orthorhombic tridymite (SiO₂) (space group C222₁, no. 20), +1% uniaxial strain along [001] by PBE → longest Si–X distance (X = first-shell neighbor) 1.624 Å
Ta2VNb3C6 (space group C2/m), +1.5% biaxial strain in the (100) plane by r2SCAN → electronic DOS in a window of about ±0.4 eV centered on the Fermi energy 0.391 states/eV per atom, ΔE vs. the undeformed cell 11.10 meV/atom, mean in-plane stress σ∥ (positive = tensile) 10.64 GPa
B2 ZnTi by PET-OMat-S (machine-learned potential) (remark: without LO-TO splitting) → highest Γ-point phonon frequency 225 1/cm
NiAs-type NbS by r2SCAN (remark: doubtful: it relaxed to a cell whose proportions differ from the given one's by over 8%) → mean atomic volume 16.1 Å³ per atom [experiment: volume 15.42 Å³/atom (diffraction)]
MoP (space group P-6m2), -1.5% biaxial strain in the (0001) plane by PBEsol → electronic DOS in a window of about ±0.2 eV centered on the Fermi energy 0.357 states/eV per atom, average Fermi velocity 6.689 10⁵ m/s, ΔE vs. the undeformed cell 8.375 meV/atom, mean in-plane stress σ∥ (positive = tensile) -6.233 GPa
AgNaCl₂ (space group P3m1, no. 156) by TPSS (remark: doubtful) → directionally averaged hole effective mass (harmonic mean) 1.512 m₀
A15 Ta₃Si (space group Pm-3n, no. 223), +3% uniaxial strain along [110] by PET-OMat-S (machine-learned potential) → ΔE vs. the undeformed cell 9.446 meV/atom, σ (uniaxial, tension positive) 6.052 GPa
SnHfS₄ (space group P-4m2, no. 115), at 1.5 GPa by r2SCAN+rVV10 → electronic DOS in a window of about ±0.2 eV centered on the Fermi energy 0.062 states/eV per atom
cubic AlLaO₃ (space group Pm-3m, no. 221), +2% biaxial strain in the (001) plane by PBE → crystal density 6.251 g cm⁻³, nearest-neighbor distance averaged over all atoms 2.070 Å, shortest Al–X distance (X in the first shell) 1.879 Å, longest Al–X distance (X = first-shell neighbor) 1.944 Å, ε⊥ (normal to the (001) plane) -1.426 % [experiment: unstrained AlLaO3 (pseudocubic perovskite, R-3c): density 6.51 g/cm³ (single crystal, 298 K)]
NaLiFe2F6 (space group Amm2), -1% uniaxial strain along [100] by PBEsol → longest F–X distance (X = first-shell neighbor) 2.269 Å, average transverse strain 0.317 %
ZrCu₃Cs₂F₁₂ (space group R-3m, no. 166) by PBE → formation energy per atom -2.46 eV per atom
Sc2SeTe2, sheet by HSEsol (remark: doubtful) → ionization potential 5.77 eV
MgSrB₈ (space group Pmn2₁, no. 31) by MACE-MPA-0 (machine-learned potential) → mean atomic volume 10.0 Å³ per atom
AlGaNSb (space group P3m1, no. 156) by PBEsol → mean atomic volume 17.4 Å³ per atom
ordered PbS₀.₇₅Se₀.₂₅ (space group Pmmm, no. 47), -3.6% biaxial strain in the (001) plane by r2SCAN → longest S–X distance (X = first-shell neighbor) 3.013 Å, ε⊥ (normal to the (001) plane) 2.868 %
NbTaAsP (space group Pc, no. 7), -1.6% biaxial strain in the (010) plane by PBE → cell length a 4.738 Å, b-axis lattice constant 4.856 Å, lattice parameter c 6.165 Å, crystal density 9.632 g cm⁻³, nearest-neighbor distance averaged over all atoms 2.530 Å, shortest Ta–X distance (X in the first shell) 2.524 Å
Cu₂CaSrO₄ (space group I4/mmm, no. 139), -1% biaxial strain in the (001) plane by PBE → electronic DOS in a window of about ±0.2 eV centered on the Fermi energy 0.184 states/eV per atom, ΔE vs. the undeformed cell 3.708 meV/atom
Li₂AsPS₆ (space group Cm, no. 8), +3% biaxial strain in the (100) plane by r2SCAN → cell length a 11.46 Å, b-axis lattice constant 7.250 Å, lattice parameter c 6.818 Å, crystal density 2.293 g cm⁻³, nearest-neighbor distance averaged over all atoms 2.166 Å, shortest As–X distance (X in the first shell) 2.101 Å
AlBN₂ (space group P-6m2, no. 187), at 6 GPa by HSE06@PBE → calculated direct band gap 3.440 eV
RuSi2 (space group Fm-3m), on the lattice of CoSi2 by PBE (remark: without LO-TO splitting) → highest Γ-point phonon frequency 380 1/cm
In2Ga (space group Cmcm) by LDA → mean atomic volume 22.4 Å³ per atom
InB₂P₃ (space group R3, no. 146), +1% biaxial strain in the (11-20) plane by PBE → directionally averaged hole effective mass (harmonic mean) 0.350 m₀, ΔE vs. the undeformed cell 1.748 meV/atom, mean in-plane stress σ∥ (positive = tensile) 1.835 GPa
FeNiO₃ (space group R32, no. 155) by PET-OMat-S (machine-learned potential) (remark: without LO-TO splitting) → highest Γ-point phonon frequency 547 1/cm
ordered GaP₀.₅Sb₀.₅ (space group P3m1, no. 156) by WC → formation energy per atom -0.16 eV per atom
SnGe3Te4 (space group C2/m) by PET-OMAD-S (machine-learned potential) → formation energy per atom -0.14 eV per atom
ReNiPt4Ga2 (space group R-3m) by PET-OMat-S (machine-learned potential) (remark: without LO-TO splitting) → highest Γ-point phonon frequency 225 1/cm
Ti₃Se₂O₄ (space group C2, no. 5), +3% biaxial strain in the (001) plane, other dimensions held by LDA → calculated band gap 1.27 eV
Hf₅Si₃ (space group P6₃/mcm, no. 193) by PET-OMAD-S (machine-learned potential) → formation energy per atom -0.80 eV per atom [experiment: formation enthalpy -559 kJ/mol (298 K)]
Ti₃GeO₈ (space group P3m1, no. 156) by PBEsol → mean atomic volume 23.6 Å³ per atom
AlCuCo₂ (space group P4/mmm, no. 123) by WC → electronic DOS in a window of about ±0.2 eV centered on the Fermi energy 1.222 states/eV per atom, average Fermi velocity 1.923 10⁵ m/s, spin polarisation near the Fermi level -72.78 %, maximum site-projected spin moment 0.622 μ_B
ordered Ga₀.₅Al₀.₅As (space group P3m1, no. 156), on the lattice of GaAlP2 by PET-MAD-S 1.6 (machine-learned potential) → modulus of rigidity (Hill average) 40.94 GPa, Hill-averaged Young's modulus 109.5 GPa, elastic stiffness coefficient c11 172.9 GPa, elastic stiffness coefficient c12 88.63 GPa, elastic stiffness coefficient c13 70.85 GPa, elastic stiffness coefficient c33 207.5 GPa
AlZn₂Ni₃ (space group P4/mmm, no. 123) by PET-OMat-S (machine-learned potential) → formation energy per atom -0.39 eV per atom